## langasite-type Ca3Al3Si2NbO14, Ga incorporated on the Al sublattice (GaAl), 1 in 6
GW (G0W0 from r2SCAN) results
theoretical maximum gap around the Fermi energy: 6.505 eV
theoretical E_LUMO − E_HOMO: 6.505 eV

## kagome-staircase nickel orthovanadate, Ir incorporated on the vanadium sublattice (Ir(V)), 1 in 4
r2SCAN+rVV10 results
theoretical maximum gap around the Fermi energy: 0.663 eV
theoretical E_LUMO − E_HOMO: 0.663 eV
observed: undoped Ni3V2O8 (Kagome staircase, Cmce): band gap 2.29 eV (single crystal, 300 K, optical absorption)

## GeBi4Te7 (No. 164), Se incorporated on the Te sublattice (SeTe) (site 3 of 4), 1 in 21
HSE06 results
theoretical maximum gap around the Fermi energy: 0.903 eV
theoretical E_LUMO − E_HOMO: 0.903 eV
observed: undoped GeBi4Te7 (P-3m1): band gap 0.21 eV (powder, temperature dependence of resistivity in the intrinsic region)

## MnBi2GeS6 (R3), Sb substituting for Bi (site 1 of 2), 1 in 6
HSE06 results
remark: not the ground state
theoretical maximum gap around the Fermi energy: 1.255 eV
theoretical E_LUMO − E_HOMO: 1.255 eV
net spin magnetic moment per cell: 15 μ_B
maximum site-projected spin moment: 4.515 μ_B

## Mg3ZnSi2O8 (R-3m)
r2SCANh results
theoretical maximum gap around the Fermi energy: 5.544 eV
theoretical E_LUMO − E_HOMO: 5.544 eV

## K2ScInO4 (P2/m)
r2SCAN0 results
theoretical maximum gap around the Fermi energy: 5.628 eV
theoretical E_LUMO − E_HOMO: 5.628 eV

## SnPbAg2Cl6 (No. 146)
DD-PBE0 results
theoretical maximum gap around the Fermi energy: 4.581 eV
theoretical E_LUMO − E_HOMO: 4.581 eV

## ZnHg2MgS4 (No. 156), Cu incorporated on the Hg sublattice (CuHg) (site 2 of 2), 1 in 8
LDA results
remark: doubtful: the moment doesn't fit the electron count, so bands are partly filled on this k-mesh
theoretical maximum gap around the Fermi energy: 0.488 eV
theoretical E_LUMO − E_HOMO: 0.000 eV

## Zn2Pb3S5 (No. 8), Br incorporated on the S sublattice (BrS) (site 3 of 5), 1 in 15
HSE06 results
theoretical maximum gap around the Fermi energy: 1.080 eV
theoretical E_LUMO − E_HOMO: 0.000 eV

## BeCsBr3 (No. 12)
HSE06 results
theoretical maximum gap around the Fermi energy: 6.035 eV
theoretical E_LUMO − E_HOMO: 6.035 eV

## Zn2Cd4S3Te3 (No. 1), neutral vacancy on the Cd sublattice (VCd) (site 2 of 4), 24-atom cell
HSE06 results
remark: doubtful: the run may have ended in a false, metastable or unconverged electronic or spin state
theoretical maximum gap around the Fermi energy: 1.082 eV
theoretical E_LUMO − E_HOMO: 0.000 eV

## strontium arsenide (No. 12)
TASK results
theoretical maximum gap around the Fermi energy: 1.638 eV
theoretical E_LUMO − E_HOMO: 1.638 eV

## bismuth oxyselenide (No. 139), Ga incorporated on the Bi sublattice (GaBi), 10% Ga
PBEsol results
theoretical maximum gap around the Fermi energy: 0.521 eV
theoretical E_LUMO − E_HOMO: 0.521 eV

## VNbO5 (No. 62), Ta incorporated on the Nb sublattice (Ta(Nb)), 1 in 4
PBEsol results
theoretical maximum gap around the Fermi energy: 1.993 eV
theoretical E_LUMO − E_HOMO: 1.993 eV

## TiHf4SSe9, neutral vacancy on the Hf sublattice (VHf) (site 1 of 4) in a sheet, 30-atom cell
HSE06 results
remark: doubtful: the moment doesn't fit the electron count, so bands are partly filled on this k-mesh
theoretical maximum gap around the Fermi energy: 0.546 eV
theoretical E_LUMO − E_HOMO: 0.000 eV
net spin magnetic moment per cell: 1 μ_B
maximum site-projected spin moment: 0.470 μ_B

## Zn2CdSe3 (No. 119)
DD-r2SCANH results
theoretical maximum gap around the Fermi energy: 2.346 eV
theoretical E_LUMO − E_HOMO: 2.346 eV

## CaCu3Sn4O12 (Im-3), neutral Cu vacancy, 40-atom cell
HSE06 results
remark: doubtful
theoretical maximum gap around the Fermi energy: 1.544 eV

## Cu4La4O4SSe3 (No. 99)
HSE06 results
theoretical maximum gap around the Fermi energy: 2.771 eV
theoretical E_LUMO − E_HOMO: 2.771 eV

## In4P2AsSb (No. 6)
B3LYP results
theoretical maximum gap around the Fermi energy: 0.533 eV
theoretical E_LUMO − E_HOMO: 0.533 eV

## SnCa6O8 (No. 225)
sX-LDA results
theoretical maximum gap around the Fermi energy: 4.459 eV
theoretical E_LUMO − E_HOMO: 4.459 eV

## YInZnS3 (Cmcm)
HISS results
theoretical maximum gap around the Fermi energy: 2.870 eV
theoretical E_LUMO − E_HOMO: 2.870 eV

## tellurium trioxide (No. 167), Cr incorporated on the Te sublattice (CrTe), 1 in 8
DD-RSH-CAM results
theoretical maximum gap around the Fermi energy: 3.117 eV
theoretical E_LUMO − E_HOMO: 3.117 eV
observed: undoped TeO3 (R-3c): optical gap 3.1 eV (at an unstated temperature, by diffuse reflectance)

## Sn2ZrO6 (No. 162), neutral vacancy on the O sublattice (VO), 27-atom cell
DD-PBE0 results
theoretical maximum gap around the Fermi energy: 3.537 eV
theoretical E_LUMO − E_HOMO: 3.537 eV

## bixbyite yttria, vanadium incorporated on the Y sublattice (site 1 of 2), 1 in 16
HSE06 results
remark: doubtful
theoretical maximum gap around the Fermi energy: 3.356 eV
observed: undoped Y2O3 (Ia-3): band gap 5.7 eV

## SrAlSiN3 (P21), neutral Al-on-Sr antisite, 48-atom cell
HSE06 results
theoretical maximum gap around the Fermi energy: 1.884 eV
theoretical E_LUMO − E_HOMO: 1.884 eV
net spin magnetic moment per cell: 1 μ_B
maximum site-projected spin moment: 0.186 μ_B

## theta-aluminum oxide, Pb incorporated on the Al sublattice (PbAl) (4-fold site), 1 in 16
HSE06 results
remark: doubtful: the cell isn't fully relaxed
theoretical maximum gap around the Fermi energy: 2.524 eV
theoretical E_LUMO − E_HOMO: 1.242 eV
net spin magnetic moment per cell: 1 μ_B
maximum site-projected spin moment: 0.186 μ_B
observed: undoped Al2O3 (θ, C2/m): band gap 7.4 eV

## Sn4Ge2STe5 (P3m1), neutral Sn vacancy (site 1 of 4), 36-atom cell
LDA results
theoretical maximum gap around the Fermi energy: 0.414 eV
theoretical E_LUMO − E_HOMO: 0.000 eV

## In4Ga3N7 (Cm), Hg substituting for In (site 3 of 4), 1 in 12
HSE06 results
theoretical maximum gap around the Fermi energy: 0.542 eV
theoretical E_LUMO − E_HOMO: 0.000 eV

## LiNbO3-type zinc metagermanate (No. 161), Mn incorporated on the Zn sublattice (MnZn), 1 in 8
r2SCAN0 results
theoretical maximum gap around the Fermi energy: 3.747 eV
theoretical E_LUMO − E_HOMO: 3.747 eV
net spin magnetic moment per cell: 5 μ_B
maximum site-projected spin moment: 4.348 μ_B

## rhombohedral bismuth(III) selenide (No. 166), Zn incorporated on the Bi sublattice (ZnBi), 1 in 14
optB88-vdW results
theoretical maximum gap around the Fermi energy: 0.579 eV
theoretical E_LUMO − E_HOMO: 0.000 eV
observed: Bi2Se3 (R-3m): optical gap 0.3 eV (infrared transmission and reflection on cleaved flakes)

## AlGa3Se3S (No. 156), Te incorporated on the Se sublattice (TeSe) (site 6 of 6), 1 in 18
r2SCAN+rVV10 results
theoretical maximum gap around the Fermi energy: 1.353 eV
theoretical E_LUMO − E_HOMO: 1.353 eV

## Ta2VO6 (P42/mnm), Nb substituting for Ta, 1 in 8
r2SCAN0 results
remark: not the ground state
theoretical maximum gap around the Fermi energy: 2.469 eV
theoretical E_LUMO − E_HOMO: 2.469 eV
net spin magnetic moment per cell: 12 μ_B
maximum site-projected spin moment: 2.386 μ_B